Mg2CdSn2Te5 [R3m, No. 160], lattice fixed to that of Mg2CdZn2Te5 | LDA | theoretical band gap 0.00 eV
Co3Si [Fm-3m] | PBEsol+DMFT | theoretical band gap 0.00 eV [experimental value: Co3Si (phase not stated): band gap 0 eV (metallic, no gap)]
CaRh2TlPb [I4mm, No. 107], pressure: 5 GPa | HSE12s | theoretical band gap 0.00 eV
YRhH6 [R-3m], on the lattice of LaRhH6 | PBEsol+DMFT | theoretical band gap 1.16 eV
W3Te4S2 [P1, No. 1] | rev-vdW-DF2 | theoretical band gap 0.86 eV
As2SnSe5 [P1] | HSE06+D3(BJ) | theoretical band gap 1.65 eV
rock-salt NaBr [Fm-3m], -2% uniaxial strain along [110] | HSE06@PBE | theoretical band gap 5.28 eV [experimental value: unstrained NaBr (Fm-3m): band gap 7.7 eV (single crystal)]
YScO3 [P21/m] | HSE06 | theoretical band gap 5.69 eV [experimental value: YScO3 (phase not stated): band gap 5.8 eV (film, co-sputtered on Ge)]
K2GaCoO4 [Pm, No. 6] | HSE06 | theoretical band gap 3.99 eV
CaPtNiGa2 [I-4m2, No. 119] | MS-PBEl | theoretical band gap 0.00 eV
RbKCaH4 [I4mm, No. 107] | GW (G0W0@HSE06) | theoretical band gap 6.47 eV
ZnS [R3m, No. 160], (0001) plane strained biaxially by +1.5% | LDA | theoretical band gap 1.98 eV [experimental value: unstrained ZnS (zincblende, F-43m): band gap 3.54 eV (300 K, direct)]
MgGa4O7 [C2/c], at 3 GPa | WC | theoretical band gap 2.74 eV
K2Li4PSb [Pmm2] | r2SCAN | theoretical band gap 1.19 eV
CaZrO3 [R-3c] | HSE06 (remark: doubtful: two programs disagree under PBEsol) | theoretical band gap 5.56 eV
ordered InAs0.5Sb0.5 [P4/nmm, No. 129] | HSE06 | theoretical band gap 0.00 eV [experimental value: InAs0.5Sb0.5 (alloy, zinc blende, F-43m): band gap 0.11 eV (film, 5 K, magneto-infrared transmission)]
Na2PtSe2 [Cmc2_1, No. 36] | HSE06 | theoretical band gap 1.82 eV
rhombohedral Al4C3 | GW (G0W0@HSE06) | theoretical band gap 2.26 eV [experimental value: band gap 3.0 eV (approximate value)]
B3PAsSb [P3m1, No. 156], uniaxial [0001] strain of +1.6%, laterally clamped | sX-LDA | theoretical band gap 0.69 eV
Tl3SbS3 [R3m] | HSE06 | theoretical band gap 2.07 eV [experimental value: band gap 1.48 eV (direct)]
V3Rh [Pm-3n] | WC | theoretical band gap 0.00 eV [experimental value: band gap 0 eV (A15, a metal, no gap)]
wurtzite InN [P63mc] | HSE06 | theoretical band gap 0.69 eV [experimental value: band gap 0.69 eV (wurtzite, 0 K)]
K2CaSnO4 [P2/m, No. 10] | HSE06 | theoretical band gap 3.70 eV
Mg2Zn3O5 [I-4m2], -2% biaxial strain in the (001) plane | DD-r²SCANH | theoretical band gap 4.09 eV [experimental value: Zn0.6Mg0.4O (alloy, wurtzite, P63mc): optical gap 4.35 eV (film, 298 K, approximate, excitonic absorption edge, barrier layers, optical transmittance)]
low-pressure Mg3BN3, (0001) plane strained biaxially by +1.5% | PBEsol | theoretical band gap 1.13 eV
BaSnWO6 [P312, No. 149], lattice fixed to that of BaPtWO6 | HSE06 | theoretical band gap 4.17 eV
LaAu2AgZn2 [P-3m1, No. 164] | PBEsol+D3 | theoretical band gap 0.00 eV
ordered Mg0.25Zn0.75S [Pmm2, No. 25] | DD-PBE0 | theoretical band gap 3.89 eV [experimental value: Mg0.25Zn0.75S (alloy, P63mc): band gap 3.95 eV (film, 300 K, optical transmission)]
PbHgS2 [P-3m1, No. 164] | HSE06 | theoretical band gap 0.40 eV
ordered W0.5Mo1.5Nb [Cmmm, No. 65] | HSE06 | theoretical band gap 0.00 eV
TaMoSiC3 [P3m1, No. 156] | HISS | theoretical band gap 0.00 eV
WMo3S6Te2 [P3m1] | LDA | theoretical band gap 0.29 eV